Calculated properties

Formula & Space group & System & Functional & Remark & Result & lab value \\
\hline
AlGa2NP2 & Imm2, no. 44 & - & PET-OMat-S (machine-learned potential) & - & bulk modulus 97 GPa & - \\
SrI2 & Pnma & (001) surface, 4.3 Å film & PBE0@PBE & - & computed band-gap energy 5.25 eV & - \\
α-PbO2-type GeO2(001) surface & Pbcn, no. 60 & 7.3 Å slab & PBE0@PBE & - & computed band-gap energy 4.55 eV & bulk GeO2 (rutile, P42/mnm): band gap = 4.68 eV \\
Ga2Hf(001) surface & I4_1/amd, no. 141 & 12.6 Å slab & DFT-PBEsol & - & WF 4.00 eV & - \\
Mg2Si & Fm-3m, no. 225 & - & DFT-PBEsol & - & cell length a 6.324 Å; D_calc 2.014 g/cm^3; average distance from each atom to its closest neighbor 2.738 Å; minimum nearest-neighbour distance 2.738 Å & a = 6.353 Å (295 K, powder X-ray diffraction), density = 1.95 g/cm³ (fluorite, calculated from lattice constant) \\
AlYGaScN4 & Pm, no. 6 & neutral antisite yttrium on the scandium sublattice, periodic cell with 32 atoms & WC & - & computed largest eigenvalue gap in the neighborhood of the Fermi level 1.724 eV; computed energy gap between occupied and unoccupied states 1.724 eV & - \\
beta-Ga2O3(100) surface & C2/m, no. 12 & 17.9 Å slab & DFT-PBEsol & - & electron affinity χ 4.81 eV & electron affinity = 4 eV (single crystal, (100) face, photoemission spectroscopy) \\
Hf2MgO5(001) surface & Cmcm, no. 63 & 10.5 Å slab & MACE-MPA-0+D3(BJ) (machine-learned potential) & - & surface energy 1.90 J/m² & - \\
AlIn2As3(100) surface & I-4m2, no. 119 & 6.3 Å slab & DFT (LDA) & - & computed min. direct gap 0.802 eV & - \\
MgGeO3 & C2/m & (100) surface, 5.3 Å film & MACE-MPA-0+D3(BJ) (machine-learned potential) & - & surface energy 1.07 J/m² & - \\
NbWSe4 & P-3m1 & Ta substituting for W, 1 in 6 & rev-vdW-DF2 & - & DOS within ~0.4 eV of EF 0.519 states/eV per atom & - \\
Ni2CoSi6(100) surface & Immm, no. 71 & 7.6 Å slab & PET-OMat-S (machine-learned potential) & - & surface energy 1.38 J/m² & - \\
CoCs3F6(110) surface & Fm-3m, no. 225 & 6.8 Å slab & DFT-PBE & not the ground state & electron affinity χ 4.11 eV & - \\
Sn4PbSe5 & I4/mmm, no. 139 & - & PET-OMAD-S (machine-learned potential) & - & isotropic shear modulus μ (Hill approximation) 21.96 GPa; Hill Young's modulus EH 57.47 GPa; C11 79.81 GPa; C12 60.08 GPa; C13 10.19 GPa; C33 129.5 GPa & - \\
AlGaMn2(110) surface & Pmmm, no. 47 & 10.9 Å slab & PW91 & - & WF 4.42 eV & - \\
Li2CaGeO4 & I-42m & (100) surface, 10.3 Å film & rigid-ion Morse (force field) & - & surface energy 1.16 J/m² & - \\
Al2LiNaO4(010) surface & C2/m, no. 12 & 5.7 Å slab & DFT-PBEsol & - & valence band maximum below the vacuum level 5.59 eV & - \\
WReS4 & Cm & sheet, 1 layer & PBE+D3(BJ) & - & WF 4.36 eV & - \\
In2SeS & - & antimony incorporated on the selenium sublattice in a sheet, 11.1% Sb-doped & DFT-PBE & - & total spin moment per cell 1 μ_B; maximum local spin moment 0.196 μ_B & - \\
TaSTe & P-6m2, no. 187 & niobium incorporated on the tantalum sublattice (next to 6 Te), 12.5% Nb-doped & rev-vdW-DF2 & doubtful: the cells may differ in a second way, such as a distortion that only some of them made, so their differences needn't come from the stated change & DOS within ~0.4 eV of EF 0.787 states/eV per atom & - \\
MoVN2(10-10) surface & P-3m1, no. 164 & 9.7 Å slab & PW91 & - & DOS within ~0.2 eV of EF 0.523 states/eV per atom & - \\
ZnMgSe2(110) surface & P4/mmm, no. 123 & 13.6 Å slab & DFT-r2SCAN & doubtful: it includes the strain energy of another functional's geometry & surface energy 0.34 J/m² & - \\
PdNiCo10Fe2Mn2 & I4/mmm, no. 139 & - & LDA (VWN) & - & net magnetization 1.15 Bohr magnetons per atom & - \\
Sn4S7Se & Pm & neutral Sn vacancy (site 3 of 4), 24-atom cell & HSE06@PBE & - & computed largest eigenvalue gap in the neighborhood of the Fermi level 1.096 eV; computed energy gap between occupied and unoccupied states 1.096 eV & - \\